Simulation summary

formula & symmetry & case & method & remark & result & experiment \\
\hline
orthorhombic ordered Ti$_{0.5}$Zr$_{1.5}$Ga & Fmm2 & lattice fixed to that of HfZr$_{3}$Ga$_{2}$ & HSE12 & - & electronic DOS in a window of about ±0.2 eV centered on the Fermi energy 0.795 states/eV per atom & - \\
rhombohedral ordered Cd$_{0.8}$Zn$_{0.2}$S$_{0.2}$Te$_{0.8}$ & R3m & - & SCAN & - & theoretical min. direct gap 0.601 eV & - \\
tetragonal Fe$_{3}$Cu$_{4}$Ga & P4/mmm & - & optB88-vdW & - & total magnetic moment per atom 0.87 μ_B/atom & - \\
hexagonal Hf$_{2}$S & P6$_{3}$/mmc & ε$_{biax}$ = -1.5% in the (0001) plane & MACE-MPA-0 (machine-learned potential) & without LO-TO splitting & top zone-centre optical mode 278 cm⁻¹ & - \\
hexagonal Zr$_{2}$AgAuZn$_{2}$ & P$\bar{6}$m2 & P = 7.5 GPa & DFT-r2SCAN & without LO-TO splitting & top zone-centre optical mode 246 cm⁻¹ & - \\
orthorhombic SnCSi & Imm2 & ε$_{biax}$ = +2.4% in the (001) plane & LDA+SOC & - & electronic DOS in a window of about ±0.2 eV centered on the Fermi energy 0.176 states/eV per atom & - \\
tetragonal Na$_{2}$Ba$_{2}$BiSb & P$\bar{4}$m2 & - & DFT-HSE06 & - & lowest Γ-point phonon frequency excluding acoustic modes (imaginary reported as negative) 26.44 cm⁻¹ & - \\
wolframite-type NiMoO4 & P2/c & +2% biaxial strain in the (010) plane, other dimensions held & HSE12s & not the ground state & total magnetic moment per atom 0.33 μ_B/atom & - \\
FeCo3Pd2 & P2/m & on the lattice of FeCo3Ni2 & PBEsol+DMFT & - & largest long-lived d-shell local moment in the paramagnetic state 1.615 μ_B; largest instantaneous d-shell magnetic moment 2.285 μ_B; quasiparticle mass enhancement 2.318 & - \\
K2InBiI6 & R-3 & - & DFT-PBEsol & - & electron effective mass 0.23 m_e & - \\
MgPtPdSi & F-43m & - & DFT-PBEsol & - & lowest Γ-point phonon frequency excluding acoustic modes (imaginary reported as negative) 95.92 cm⁻¹ & - \\
orthorhombic V$_{2}$Mn$_{3}$Al & Cmmm & - & DFT-r2SCAN & doubtful; without LO-TO splitting & top zone-centre optical mode 361 cm⁻¹ & - \\
MgMnCo4Au2N2 & I4/mmm & - & DFT-PBEsol & - & formation enthalpy -0.20 eV atom⁻¹ & - \\
rhombohedral Sc$_{3}$In$_{3}$BN$_{7}$ & R3m & - & MACE-MPA-0 (machine-learned potential) & - & lowest Γ-point phonon frequency excluding acoustic modes (imaginary reported as negative) -631.4 cm⁻¹ & - \\
PdNi2Ge4 & R-3m & +1.5% biaxial strain in the (0001) plane & AM05 & - & electronic DOS in a window of about ±0.2 eV centered on the Fermi energy 0.349 states/eV per atom & - \\
BaRaCaSO6 & F-43m & - & DFT-PBEsol & - & Hill-averaged shear modulus G$_{H}$ 72.16 GPa; E$_{Hill}$ 182.4 GPa; single-crystal elastic constant C11 216.2 GPa; single-crystal elastic constant C12 84.94 GPa; single-crystal elastic constant C44 76.87 GPa & - \\
cubic TiTaWRh & F$\bar{4}$3m & - & MVS & doubtful & electronic DOS in a window of about ±0.2 eV centered on the Fermi energy 0.315 states/eV per atom & - \\
monoclinic PtAuBi$_{3}$ & P2$_{1}$/m & - & GAM & doubtful: it relaxed to a cell whose proportions differ from the given one's by over 8% & electronic DOS in a window of about ±0.2 eV centered on the Fermi energy 0.449 states/eV per atom & - \\
monoclinic CaGe$_{2}$O$_{5}$ & - & ε$_{biax}$ = +1% in the (001) plane & DFT-PBEsol & - & V/N 11.6 Å^3/atom & unstrained CaGe2O5 (P1): volume = 11.28 Å³/atom (diffraction) \\
hexagonal LaScO$_{3}$ & P$\bar{6}$m2 & - & MACE-MPA-0+D3(BJ) (machine-learned potential) & - & V/N 18.6 Å^3/atom & LaScO3 (Pnma): volume = 13.31 Å³/atom (diffraction) \\
Pd2AuInSn & P3m1 & - & MACE-MPA-0 (machine-learned potential) & without LO-TO splitting & top zone-centre optical mode 177 cm⁻¹ & - \\
tetragonal Ba$_{2}$Ca$_{2}$As$_{2}$O & I4/mmm & - & WC & without LO-TO splitting & top zone-centre optical mode 340 cm⁻¹ & - \\
trigonal TiMo$_{3}$C$_{2}$N$_{2}$ & P$\bar{3}$m1 & - & optB88-vdW & doubtful: it includes the strain energy of another functional's geometry & formation enthalpy -0.54 eV atom⁻¹ & - \\
monoclinic Pb$_{6}$Se$_{3}$TeS$_{2}$ & C2/m & - & DFT-HSE06 & - & lowest Γ-point phonon frequency excluding acoustic modes (imaginary reported as negative) -62.13 cm⁻¹ & - \\